Simulation summary

| Formula | Space group | Theory | Result | lab value |
|---|---|---|---|---|
| PdZn | #198 | DFT-PBE | shear elastic modulus 20 GPa; modulus of elasticity 58 GPa | - |
| Li3LuSb2 | #164 | DFT-r2SCAN | shear elastic modulus 37.6 GPa; modulus of elasticity 89 GPa | - |
| RbAuAs2 | #64 | r2SCAN+rVV10 | shear elastic modulus 14.2 GPa; modulus of elasticity 36.5 GPa | - |
| Na3AlF6 | #14 | DFT-PBE | shear elastic modulus 27 GPa; modulus of elasticity 68 GPa | shear modulus = 27 GPa (polycrystal, 99.5% dense, resonance frequency and static compression), Young's modulus = 68 GPa (polycrystal, 99.5% dense, resonance frequency and static compression) |
| Ba2MgF6 | #139 | DFT-r2SCAN | shear elastic modulus 37 GPa; modulus of elasticity 94 GPa | - |
| K2PtZn | P-3m1 | r2SCAN+rVV10 | shear elastic modulus 11 GPa; modulus of elasticity 29 GPa | - |
| Mg2PN3 | #36 | DFT-PBE | shear elastic modulus 86 GPa; modulus of elasticity 217 GPa | - |
| Cu4Au2O7 | #5 | DFT-r2SCAN | shear elastic modulus 23 GPa; modulus of elasticity 65 GPa | - |
| cubic Laves phase LuIr2 | - | DFT-PBE | shear elastic modulus 95.9 GPa; modulus of elasticity 249 GPa | - |
| Cr2VN3 | #166 | DFT-PBE | shear elastic modulus 220 GPa; modulus of elasticity 543 GPa | - |
| RbAuSi4As4 | #10 | r2SCAN+rVV10 | shear elastic modulus 15 GPa; modulus of elasticity 39 GPa | - |
| CdSbO2F | #129 | DFT-r2SCAN | shear elastic modulus 33 GPa; modulus of elasticity 83 GPa | - |
| Na2WS4 | #114 | DFT-PBE | shear elastic modulus 5.3 GPa; modulus of elasticity 14 GPa | - |
| SrCaAu2Si2 | P-6m2 | DFT-r2SCAN | shear elastic modulus 32 GPa; modulus of elasticity 83 GPa | - |
| FeBeSi | #107 | DFT-r2SCAN | shear elastic modulus 190 GPa | - |
| AgAuHgP2 | #63 | r2SCAN+rVV10 | shear elastic modulus 21 GPa; modulus of elasticity 58 GPa | - |